First-principles data

Compound, Space group, Case, Method, Remark, Result, lab value
Ga3PAsSb, Imm2, -, GGA-PBEsol, -, min. optical phonon freq. at Γ (imag. as negative) 56.46 1/cm, -
tungsten(IV) telluride, -, 2D form, HSE06@PBE, -, conduction band minimum below the vacuum level 3.11 eV, -
Ga2Ge4O11, P-1, on the lattice of In2Ge4O11, rev-vdW-DF2, -, average electron effective mass 0.34 m0, -
rhombohedral Ga3BP4, R3m, -, GFN1-xTB (tight binding), -, volume 20.0 Å3/atom, -
monoclinic YScTi2O7, C2, +2% [100] uniaxial strain, GGA-PBE, doubtful, average electron effective mass 3.59 m0, -
tetragonal strontium aluminum niobate, P4/mmm, (001) in-plane biaxial strain of +1.6%, optB88-vdW, -, calculated E_g (direct) 0.936 eV, -
Ca2TiPbO6, Amm2, -, SevenNet-l3i5 (machine-learned potential), without LO-TO splitting, highest Γ-point phonon frequency 740 1/cm, -
rhombohedral CuAlTi2O6, R3, -, r²SCAN, -, E_f -2.82 eV/atom, -
rhombohedral NiZn, R-3m, initial symmetry C2/m, GGA-PBEsol, doubtful: it includes the strain energy of another functional's geometry, E_f -0.14 eV/atom, -
monoclinic CoPd3GeSi3, Pm, -, GGA-PBEsol, -, volume 14.1 Å3/atom, -
rhombohedral ordered Ge0.25Si0.75, R3m, -, MACE-MPA-0 (machine-learned potential), without LO-TO splitting, highest Γ-point phonon frequency 399 1/cm, "Ge0.25Si0.75 (diamond-type random alloy, Fd-3m): highest zone-centre phonon = 502 cm⁻¹ (film, 300 K, Raman scattering)"
2H-tungsten(IV) selenide, P63/mmc, -, GFN1-xTB (tight binding), -, min. optical phonon freq. at Γ (imag. as negative) 23.76 1/cm, -